Calculated properties

NaInTiF6 (P312, no. 149) by r2SCAN meta-GGA -> volume 17.1 Å³/atom
BaZrP2 (R-3m, no. 166) by DFT (PBEsol) -> volume 23.9 Å³/atom
MgGeBi2 (I-42d, no. 122) by MACE-MPA-0 (machine-learned potential) -> volume 35.3 Å³/atom
Sr2AsI (R-3m, no. 166), -1.5% uniaxial strain along [1-100] by r2SCAN meta-GGA -> volume 35.9 Å³/atom
Ba2AlBiO6 (Fm-3m) by r2SCAN meta-GGA -> volume 13.4 Å³/atom
Ir5RhSi4 (C2/m, no. 12), +2.4% biaxial strain in the (001) plane by DFT (PBEsol) -> volume 14.4 Å³/atom
NaCl-type scandium monosulphide by rev-vdW-DF2 -> volume 17.5 Å³/atom; vs measured: volume 17.23 Å³/atom (diffraction)
LaAuAl (P-62m, no. 189) by r2SCAN+rVV10+SOC -> volume 22.9 Å³/atom
HfNbRuN3 (P312, no. 149) by r2SCAN meta-GGA -> volume 10.9 Å³/atom
FeRh3Al2 (P4/mmm, no. 123), +1.5% uniaxial strain along [100] by HSE06 hybrid DFT -> volume 13.3 Å³/atom
W3Ru (Immm, no. 71) by r2SCAN+SOC -> volume 15.4 Å³/atom
Ca4La4IrRu (I4/mmm, no. 139) by r2SCAN+SOC -> volume 36.6 Å³/atom
Cu6In2N (Fm-3m) by r2SCAN+SOC -> volume 13.2 Å³/atom
HgBe3Se4 (P-43m, no. 215) by PET-OMat-S (machine-learned potential) -> volume 20.4 Å³/atom
In3BN3P (P3m1, no. 156), -2% biaxial strain in the (11-20) plane by DFT (PBEsol) -> volume 14.3 Å³/atom
ordered AlAs0.5Sb0.5 (R3m, no. 160), +0.5% uniaxial strain along [11-20] by PET-MAD-S 1.6 (machine-learned potential) -> volume 26.2 Å³/atom
rhombohedral barium bismuth oxide by HISS -> volume 16.2 Å³/atom; vs measured: volume 16.52 Å³/atom (diffraction)
MgPb2S3 (P3m1, no. 156) by CAM-B3LYP -> volume 31.1 Å³/atom
Sc3PS2 (C2/m) by r2SCAN meta-GGA -> volume 18.1 Å³/atom
Cd3HgSe3Te (P3m1, no. 156) by DFT-LDA -> volume 28.9 Å³/atom
WMoS3Se (P3m1, no. 156) by PET-OMat-S+D3(BJ) (machine-learned potential) -> volume 18.1 Å³/atom
Zr4CN3 (R-3m, no. 166), at 6 GPa by vdW-DF3-opt1 -> volume 11.9 Å³/atom
BaCuSb (P-6m2, no. 187) by DFT-LDA -> volume 27.1 Å³/atom
Sc3Pd2Au (P4/mmm, no. 123) by r2SCAN+rVV10 -> volume 18.2 Å³/atom